Al₂CoNi₂, (001) film, thickness t ≈ 7 Å (ordered-cell indices), Cu substitution at the outermost Ni sites by HSE06 hybrid DFT -> calculated bandgap 0.00 eV
Co₃Fe₂Ni₃ [P1̄] by DFT (PBEsol) -> calculated bandgap 0.00 eV
(101̄1) Ag₂Ti surface [P6/mmm], 8.9 Å thick film by HISS -> calculated bandgap 0.00 eV
Bi₂Pd₅Sr [Immm] by HSE06 hybrid DFT -> calculated bandgap 0.00 eV
HfTi3Pd4In2Sb2 [C2] by HSE12 -> calculated bandgap 0.80 eV
Ni₈SbSn₂ [Immm] by HSE06 hybrid DFT -> calculated bandgap 0.00 eV
In2SbSe [P4/mmm], (110) surface, 8.9 Å film by HSE06 hybrid DFT -> calculated bandgap 0.00 eV
Br₂Ca₃Cu₂O₄ [I4/mmm] by HSE06+D3(BJ) -> calculated bandgap 0.00 eV
(101̄0) Al₃Sc₃Si₂Zn surface [P6̄2m], 11.6 Å thick film by r2SCAN meta-GGA -> calculated bandgap 0.00 eV
(001) O₃VZn surface [P1̄], 19.9 Å thick film by vdW-DF-C09 -> calculated bandgap 0.16 eV
(100) ordered Mg₀.₅Zn₀.₅Se surface [Pmn2₁], 8.2 Å thick film by HSEsol -> calculated bandgap 3.26 eV
(001) Ru₂W surface [I4₁/amd], 17.6 Å thick film by MVS -> calculated bandgap 0.00 eV
Cu₂GeO₃ [Cc] by HISS -> calculated bandgap 2.53 eV
AsO₆SbU [Cm], sheet, 1-layer-thick film by HISS -> calculated bandgap 4.60 eV
BaB6 [Pm-3m], (110) surface, 12.0 Å film by PBEsol+D3 -> calculated bandgap 0.00 eV
Pd4Ni2Ge2Si [Amm2], (010) surface, 5.4 Å film by DFT (PBEsol) -> calculated bandgap 0.00 eV
Ca₄GeO₈Pb [Cmmm] by B1WC -> calculated bandgap 3.36 eV
ordered Ta₀.₅Nb₀.₅O₂F [Imm2] by HSE06 hybrid DFT -> calculated bandgap 3.76 eV
MgAu4Zn2Al [R-3m], (10-10) surface, 6.5 Å film by PBEsol+D3(BJ) -> calculated bandgap 0.00 eV
Co₂Fe₇Ge₂Mn₅ [Pm] by HISS -> calculated bandgap 0.00 eV
CaIrY, (110) film, thickness ≈ 7 Å by N12-SX (remark: doubtful: the gap is so narrow that the bands may be crossed or inverted) -> calculated bandgap 0.08 eV
Pb₂Se₃Sr [Immm] by mTASK -> calculated bandgap 2.33 eV
ZrHf2S [Cmcm] by HSE06 hybrid DFT -> calculated bandgap 0.00 eV
CoFeNi₃Pt₅ [Cm] by r2SCAN meta-GGA -> calculated bandgap 0.00 eV
(112̄0) epsilon-In₂S₃ surface, 6.6 Å thick film by HSE06 hybrid DFT -> calculated bandgap 1.85 eV; vs lab value: bulk In2S3 (beta, tetragonal, I41/amd): band gap = 2.0 eV (single crystal, optical absorption)
(100) AlPd₂ surface [Pnma], 10.8 Å thick film by r2SCAN meta-GGA -> calculated bandgap 0.00 eV
(001) Ge₃MgSr surface [Cmcm], 4.0 Å thick film by HSEsol -> calculated bandgap 0.00 eV
Sr2Ag2NiO2Se2 [I4/mmm], (100) surface, 7.9 Å film by DFT (PBEsol) -> calculated bandgap 0.00 eV
CaCuRuSi₂, (100) film, about 8 Å thick, with strontium in place of the outermost calcium by HSE12s -> calculated bandgap 0.00 eV
galena (PbS) by HSE06 hybrid DFT -> calculated bandgap 0.89 eV; vs lab value: band gap = 0.4 eV (galena)
(110) BaCa₂Mg surface [P4/mmm], 11.1 Å thick film by MS-PBEl -> calculated bandgap 0.00 eV
monoclinic FOSc [P2₁/c] by DFT-LDA -> calculated bandgap 4.41 eV